Computed values

[DFT (PBEsol)] SrPbTi2O6 (I-42m), -1% biaxial strain in the (001) plane: strain normal to the (001) plane = 0.845 %
[DFT (PBEsol)] MoSSe, sheet: lattice constant a = 3.202 Å, mean distance to the nearest neighbour = 2.435 Å, height between the outermost atoms = 3.224 Å, shortest distance from S to its first shell of neighbours = 2.397 Å, longest distance from S to its first shell of neighbours = 2.397 Å
[MACE-MPA-0 (machine-learned potential)] cubic perovskite CsPbF₃, -2% equibiaxial strain in (001): lowest optical phonon at the zone centre (negative if imaginary) = -62.99 cm⁻¹
[DFT (PBE)] SnSi3O8 (C2), -2% biaxial strain in the (001) plane: mean electron mass = 0.78 m_e
[AM05] KLiMn₃S₆ (C2), P = 12 GPa: density of states within about 0.4 eV of the Fermi level = 0.522 states/eV per atom, spin polarisation near the Fermi level = 5.15 %, largest spin moment on one atom = 1.389 μB
[DFT-LDA] HCdOCl (P6₃mc): theoretical band gap = 2.28 eV
[Stillinger-Weber (force field)] CdZn5Se6 (P3m1), on the lattice of CdZn5S6: shear modulus (Hill average) = 51.74 GPa, Young's modulus (Hill average) = 139.6 GPa, elastic constant C11 = 205.6 GPa, elastic constant C12 = 113.8 GPa, elastic constant C13 = 122.9 GPa, elastic constant C33 = 269.4 GPa
[PET-OMat-S (machine-learned potential)] MnTe (P6₃/mmc), P = 1 GPa (remark: doubtful: it relaxed to a cell whose proportions differ from the given one's by over 8%): volume = 22.9 Å³/atom; vs experimental value: MnTe (Fm-3m) at ambient pressure: volume = 26.73 Å³/atom (diffraction)
[DFT (PBE)] Al4P2AsSb (Cm): volume = 23.7 Å³/atom
[hybrid DFT (HSE06)] HGaO₂ (Pnma), at the lattice parameters of HScO₂: theoretical band gap = 3.45 eV; vs experimental value: HGaO2 (α, Pnma): optical gap = 5.27 eV (direct allowed transition, sol-gel dip-coated film on quartz, UV-VIS absorption)
[PET-MAD-S 1.6+D3(BJ) (machine-learned potential)] ordered MoS₀.₇₅Se₀.₇₅Te₀.₅ (Pm) (remark: without LO-TO splitting): top optical phonon = 408 cm-1
[DFT (PBE)] TiWCu₃Ni₃ (Pmm2): density = 9.796 g/cm³, mean distance to the nearest neighbour = 2.522 Å, lattice constant a = 4.259 Å, lattice constant b = 4.352 Å, lattice constant c = 5.474 Å, mean distance from the Cu site to its 12 nearest neighbours = 2.666 Å
[DFT (PBE)] Ge₅Sn₇ (P3m1): energy of formation = 0.08 eV/atom
[revPBE] LaSb5O12 (R-3m), +2.4% biaxial strain in the (0001) plane: theoretical band gap = 2.24 eV
[SevenNet-l3i5 (machine-learned potential)] ScCuOTe (Pmm2), +1% biaxial strain in the (001) plane: lowest optical phonon at the zone centre (negative if imaginary) = 53.84 cm⁻¹
[DFT (PBEsol)] Zn2SeTe (P3m1): bulk modulus = 57 GPa
[PET-MAD-S 1.6 (machine-learned potential)] MgSeO4 (Cmcm): volume = 12.1 Å³/atom
[DFT (PBEsol)] InBa₂NbO₆ (P4/mmm): density = 6.742 g/cm³, mean distance to the nearest neighbour = 2.174 Å, lattice constant a = 4.122 Å, lattice constant c = 8.384 Å, mean distance from the Ba site to its 12 nearest neighbours = 2.939 Å
[DFT (PBEsol)] tetragonal GeO₂ (remark: without LO-TO splitting): top optical phonon = 817 cm-1; vs experimental value: highest zone-centre phonon = 873 cm⁻¹ (rutile-type, 300 K, micro-Raman spectroscopy)
[r2SCAN+D3(BJ)] H₂SeO₃ (P1), P = 4 GPa: theoretical band gap = 4.54 eV
[PW91] Pt6GeSi2 (P-62m), -2% biaxial strain in the (0001) plane: theoretical band gap = 0.00 eV
[DFT (PBEsol)] rutile-type IrO₂, P = 8 GPa: volume = 10.3 Å³/atom; vs experimental value: IrO2 (P42/mnm) at ambient pressure: volume = 10.68 Å³/atom (diffraction)
[DFT-LDA] ilmenite-type MgSnO3 (R-3): volume = 11.2 Å³/atom
[PBE+U] AgSbVO₄ (P4₃22): net moment = 0.00 μB/atom